First-principles data

Task: estimate the HSE06 result for Sc<sub>4</sub>P<sub>2</sub>Se<sub>3</sub> (C2/m, monoclinic).
Answer: calculated band-gap energy 1.13 eV

Task: estimate the SCAN result for CaCrO<sub>2</sub> (P4/mmm, tetragonal) (remark: not the ground state; doubtful: it includes the strain energy of another functional's geometry).
Answer: heat of formation -2.60 eV per atom

Q: What does HSE06 give for Rb3SiTe3 (C2/m)?
A: The heat of formation is -0.93 eV per atom.

Task: estimate the TM result for MnTe (P6<sub>3</sub>/mmc, hexagonal) (remark: not the ground state).
Answer: mean density of states in a window of roughly ±0.2 eV centred on E<sub>F</sub> 0.639 states/eV per atom, Fermi velocity averaged over the Fermi surface 4.387 10⁵ m/s, electron spin polarization in an energy window around E<sub>F</sub> -6.71 % and maximum atom-resolved spin moment 3.830 μB
As measured, it has an ordered moment of 4.62 μB (for Mn, at 2 K, by neutron diffraction, on a single crystal).

Task: estimate the MS-PBEl result for In<sub>2</sub>ZnSnSe<sub>4</sub> (I-42m, tetragonal).
Answer: volume per atom 27.7 Å3/atom

Task: estimate the r2SCAN result for ordered Ta<sub>0.5</sub>Nb<sub>0.5</sub>C (Cm, monoclinic) (lattice parameters set to TaNbN<sub>2</sub> values).
Answer: mean distance to the closest neighbouring atom 2.038 angstrom and average C-site bond length (4 nearest neighbors) 2.060 angstrom

Q: What does PBEsol give for VMn2Sn (P4/mmm) (remark: doubtful)?
A: The total magnetic moment per atom is 0.65 μ_B/atom.

Task: estimate the B3PW91 result for BeHg3SeTe3 (Amm2) (at 2 GPa).
Answer: calculated lowest direct bandgap 0.956 eV and median ħω of optical transitions 4.567 eV

Task: estimate the r2SCAN result for Ta4CrFe3 (I4/mmm) (I4/mmm order with 50% unlike pairs) (remark: doubtful).
Answer: E − E(P4/mmm ordering) 5.263 meV per atom

Task: estimate the r2SCAN result for ZrTaSi (P-62m, hexagonal).
Answer: heat of formation -0.69 eV per atom

Q: What does PBEsol give for epsilon-In<sub>2</sub>S<sub>3</sub> (under uniaxial strain of +0.75% in the [0001] direction)?
A: The volume per atom is 22.0 Å3/atom.
In the lab, unstrained In2S3 (R-3c) shows a volume of 21.83 Å³/atom (diffraction).

Q: What does PET-MAD-S 1.6 (machine-learned potential) give for Nb<sub>4</sub>CdGaC<sub>2</sub> (P-6m2, hexagonal)?
A: The min. optical phonon freq. at Γ (imag. as negative) is 69.32 1/cm.

Q: What does PBEsol give for VHg (P2<sub>1</sub>/m, monoclinic)?
A: The heat of formation is 0.24 eV per atom.

Task: estimate the HSE06 result for MgCd<sub>4</sub>S<sub>3</sub>Te<sub>2</sub> (R3m, rhombohedral).
Answer: volume per atom 28.8 Å3/atom

Q: What does r2SCAN give for Cs5AuO2Se (P4/mmm)?
A: The elastic stiffness constant C<sub>33</sub> is 48.87 GPa, the elastic stiffness constant C<sub>44</sub> is 5.86 GPa, the Poisson's ratio ν<sub>H</sub> in the Hill approximation is 0.325, the longitudinal sound velocity v<sub>l</sub> (polycrystalline) is 2.628 km/s, the v<sub>t</sub> (polycrystal) is 1.338 km/s and the Debye temperature (elastic) is 133.1 K.

Q: What does PBEsol give for Fe<sub>3</sub>CoPd<sub>2</sub>Ni<sub>6</sub> (P4mm, tetragonal) (+1% (110) biaxial strain)?
A: The total magnetic moment per atom is 1.23 μ_B/atom.